DFT results

We ran PBEsol-1/2 on Li₂PbGeS₄ [I-42m, No. 121] (with r2SCAN cell and atomic positions) and found that its calculated band gap is 3.4 eV. In the lab, it shows a band gap of 2.41 eV.